indium metal [Im-3m] (uniaxially strained by -2% along [111]) was studied in MS2, where its volume equals 25.6 Å³ per atom. Measurements on unstrained In (I4/mmm) find a volume of 25.49 Å³/atom (diffraction). Within PET-OMAD-S (machine-learned potential), ordered Mg0.5Zn0.5O [P3m1] (P3m1 site ordering, fraction of unlike pairs = 38%) is found to have a volume of 11.9 Å³ per atom. Zr5CuPb3 [P63/mcm] (+1% biaxial strain in the (10-10) plane) was studied in PBE, where its volume equals 22.4 Å³ per atom. Within PBE, TaTiSi2 [Cmmm] is found to have a volume of 15.4 Å³ per atom. Within optB88-vdW, 1T-palladium diselenide (pressure: 3 GPa) is found to have a volume of 20.0 Å³ per atom. When PdSe2 (Pbca) at ambient pressure is measured, the volume is 21.20 Å³/atom (diffraction). silver antimony diselenide [P3m1] (pressure: 4 GPa) was studied in PBEsol, where its volume equals 26.6 Å³ per atom. Within PET-MAD-S 1.6 (machine-learned potential), Hf2Y [R-3m] is found to have a volume of 25.1 Å³ per atom. Within PBE, RbYS2 [R-3m] (biaxial ε∥ = +2%, (11-20) plane) is found to have a volume of 28.5 Å³ per atom. Measurements on unstrained RbYS2 (R-3m) find a volume of 26.95 Å³/atom (302 K, diffraction). HfNb5CN5 [P3m1] was studied in r2SCAN, where its volume equals 11.0 Å³ per atom. TaNb2AsO10 [Pm] was studied in PET-MAD-S 1.6 (machine-learned potential), where its volume equals 13.3 Å³ per atom. Sr3Zr2SnO9 [P4/mmm] was studied in rigid-ion Morse (force field), where its volume equals 14.1 Å³ per atom. aluminium antimonide [F-43m] (uniaxially strained by -1.6% along [110]) was studied in PBE, where its volume equals 29.8 Å³ per atom. When unstrained AlSb (F-43m) is measured, the volume is 28.86 Å³/atom (diffraction). Within PET-MAD-S 1.6 (machine-learned potential), Ca2PCl [P3m1] is found to have a volume of 28.6 Å³ per atom. ZnHgSeTe [Pmm2] (biaxial ε∥ = +1.5%, (001) plane) was studied in LDA, where its volume equals 27.8 Å³ per atom. Within r2SCAN, CdZnSn2O6 [R3] is found to have a volume of 12.2 Å³ per atom. MgCuW2O8 [P2] was studied in CHGNet 0.3.0 (machine-learned potential), where its volume equals 11.4 Å³ per atom. Within PET-OMat-S (machine-learned potential), Hg5Se4Te [I-4m2] is found to have a volume of 32.0 Å³ per atom. Within PBE, ordered Si0.5Sn0.5 [R3m] (uniaxially strained by -1.5% along [11-20]) is found to have a volume of 27.7 Å³ per atom. Within r2SCAN, K2TaNbO6 [Fm-3m] is found to have a volume of 12.8 Å³ per atom. SnSi2Ge3 [P3m1] (+1.6% uniaxial strain along [1-100]) was studied in GFN1-xTB (tight binding), where its volume equals 24.9 Å³ per atom. Au2AgSn [P-6m2] was studied in r2SCAN, where its volume equals 21.8 Å³ per atom. ordered W0.25Mo0.75N [P-6m2] (uniaxially strained by -1.5% along [0001]) was studied in LDA, where its volume equals 9.7 Å³ per atom. In6P5As [P3m1] was studied in PBE, where its volume equals 26.9 Å³ per atom. Within PET-OMat-S (machine-learned potential), lanthanum scandium oxide [R-3c] is found to have a volume of 13.6 Å³ per atom. Experimentally, LaScO3 (Pnma) has a volume of 13.31 Å³/atom (diffraction).